compound, symmetry, system, method, remark, result, expt.
orthorhombic MgLi₂Cl₄, Cmmm, -, DFT (PBEsol), -, "isotropic shear modulus μ (Hill approximation) 16.62 GPa; Young's modulus (Voigt–Reuss–Hill average) 41.03 GPa; max. Γ phonon freq. (computed cell) 383.4 cm^-1; Hill-averaged Poisson ratio 0.235; speed of sound (longitudinal, polycrystalline) 4.627 km/s; transverse acoustic velocity vT in polycrystalline form 2.725 km/s", -
pyrite-type SiO2, Pa-3, at 1.5 GPa, AM05, -, calculated minimum direct energy gap 4.523 eV, "SiO2 (P42/mnm) at ambient pressure: optical gap 8.75 eV (single crystal, 290 K, optical absorption threshold)"
triclinic AuAgSrBaO₄, P1̄, -, DFT (PBEsol), doubtful, orientationally averaged effective hole mass (harmonic average) 1.479 m_e, -
monoclinic Cu₄Si₂Te₅S, Cm, -, PET-OMat-S (machine-learned potential), -, bulk modulus B 55 GPa, -
alpha-Mg₂C₃, -, sheared by +2.25% between the [001] and [010] axes, DFT (r2SCAN), -, frequency of the lowest Γ-point optical mode (negative values denote imaginary frequencies) 110.0 cm^-1; mean clamped-ion dielectric constant 5.152; long-wavelength index of refraction (isotropic average) 2.270, -
monoclinic TiAg₂BaF₈, P2/m, -1.5% (100) biaxial strain, DFT (PBEsol), -, ΔE vs. the undeformed cell 1.704 meV/atom; ⟨σ∥⟩ (tension positive) -1.210 GPa, -
Ba2TiNbO6, Fm-3m, at 2 GPa, r²SCAN+D3(BJ)-ATM, -, DOS within ~0.2 eV of EF 0.216 states/eV per atom, -
SbF3, Ama2, at 1.5 GPa, PET-OMAD-S+D3(BJ) (machine-learned potential), without LO-TO splitting, ω_max(Γ) 534 cm^-1, -
tetragonal Al₃GaN₄, P4̄m2, -1% (100) biaxial strain, G0W0+BSE, -, real part of the complex refractive index at 589 nm with excitonic effects 2.228, -
monoclinic Rb₂CsBr₃F₆, C2/m, -, mBEEF, -, calculated energy band gap 3.65 eV, -
chalcopyrite GaLiSe₂, -, -, DFT (PBEsol), -, calculated energy band gap 2.12 eV, "band gap 3.4 eV (powder, optical band gap)"
TaRhNi4, F-43m, -, DFT (PBEsol), -, average volume per atom 11.8 Å³ per atom, -
tetragonal CoTa₂, I4/mcm, "biaxially strained by +2% in the (110) plane, cell otherwise fixed", PET-OMAD-S (machine-learned potential), without LO-TO splitting, ω_max(Γ) 269 cm^-1, -
rhombohedral GaAgTe₂, R3m, in the AgInTe₂ lattice, DFT (r2SCAN), without LO-TO splitting, ω_max(Γ) 199 cm^-1, -
TaZr2TiN2, Amm2, -, SevenNet-0 (machine-learned potential), -, average volume per atom 14.7 Å³ per atom, -
tetragonal SnTiO₄, I4̄m2, -, DFT (PBEsol), -, calculated minimum direct energy gap 2.739 eV, -